First-principles data

CdCN2 (#166) by derived from r2SCAN and from AFQMC on cohesion (with the RPA's size correction) -> AFQMC cohesive energy density 0.342 eV/Å³
SrCuIn5 (#139) by r2SCAN meta-GGA -> mass density 6.71 g/cm^3, energy relative to competing phases 24 meV per atom, cohesive energy 2.81 eV atom⁻¹, N(E_F) 0.31 per eV per atom
LuFe3CoB (#191) by r2SCAN meta-GGA -> formation energy per atom -0.20 eV atom⁻¹
KTiTe2 (#164) by r2SCAN meta-GGA -> formation energy per atom -1.03 eV atom⁻¹
(120)-oriented low clinoenstatite MgSiO3 surface by r2SCAN+rVV10 -> specific surface energy 1.54 J m⁻²
LiReO4 (P63mc) by r2SCAN meta-GGA -> V/N 25.0 Å^3/atom [experiment: LiReO4 (P-1): volume 14.47 Å³/atom (diffraction)]
MnGe2 (#140) by r2SCAN meta-GGA -> formation energy per atom 0.07 eV atom⁻¹
Ba2La2Ti4H3O9 (P63/mmc) by r2SCAN meta-GGA -> elastic shear modulus 72 GPa, modulus of elasticity 186 GPa
ZrCo3Ge3 (#11) by r2SCAN meta-GGA -> mass density 7.76 g/cm^3, energy relative to competing phases 209 meV per atom, cohesive energy 4.65 eV atom⁻¹, N(E_F) 0.51 per eV per atom
(011)-oriented Ga2V5S8 surface (#1) by r2SCAN meta-GGA -> specific surface energy 0.56 J m⁻²
SrYO2 (#2) by r2SCAN meta-GGA (remark: the magnetic order is undecided) -> magnetic moment 0.02 Bohr magnetons per atom
(211)-oriented half-Heusler LiInGe surface by r2SCAN meta-GGA -> specific surface energy 0.82 J m⁻²